{"formula": "RhVO4", "sg": "P21", "case": "no spin", "xc": "r²SCAN+U", "calculated direct gap E_g^dir [eV]": 0.75}
{"formula": "A-site-ordered spinel CuInCr4S8", "xc": "hybrid DFT (HSE06)", "calculated direct gap E_g^dir [eV]": 1.84}
{"formula": "selenium(IV) oxide", "sg": "P4_12_12, #92", "xc": "hybrid DFT (HSE06)", "calculated direct gap E_g^dir [eV]": 3.88, "calculated band gap with SOC [eV]": 3.85}
{"formula": "MgSiTeO6", "sg": "P312, #149", "xc": "hybrid DFT (HSE06)", "calculated direct gap E_g^dir [eV]": 5.55, "density [g/cm3]": 4.97}
{"formula": "tetragonal yttrium oxyfluoride", "xc": "hybrid DFT (HSE06)", "calculated direct gap E_g^dir [eV]": 6.89, "expt.": "YOF (R-3m): band gap = 7.2 eV (powder)"}
{"formula": "LaSbSiO6", "sg": "P312", "xc": "DFT (r2SCAN)", "calculated direct gap E_g^dir [eV]": 4.88}
{"formula": "AlTi(BO3)2", "sg": "R-3, #148", "xc": "r²SCAN+U", "calculated direct gap E_g^dir [eV]": 2.14}
{"formula": "Lu2O2(O2)", "sg": "C2/m, #12", "xc": "hybrid DFT (HSE06)", "calculated direct gap E_g^dir [eV]": 5.96}
{"formula": "CaLaO2(O2)", "sg": "Cm, #8", "xc": "hybrid DFT (HSE06)", "calculated direct gap E_g^dir [eV]": 1.95}
{"formula": "alpha-antimony(III,V) oxide", "xc": "hybrid DFT (HSE06)", "calculated direct gap E_g^dir [eV]": 3.32, "expt.": "band gap = 3.26 eV (powder, UV-vis absorption at room temperature)"}
{"formula": "W2Se3S", "sg": "R3m, #160", "xc": "hybrid DFT (HSE06)", "calculated direct gap E_g^dir [eV]": 1.10}
{"formula": "Cu3HgZn2GaGeTe8", "sg": "P-4, #81", "xc": "hybrid DFT (HSE06)", "calculated direct gap E_g^dir [eV]": 0.73, "density [g/cm3]": 6.11, "ΔE vs. competing phases [meV atom⁻¹]": 8}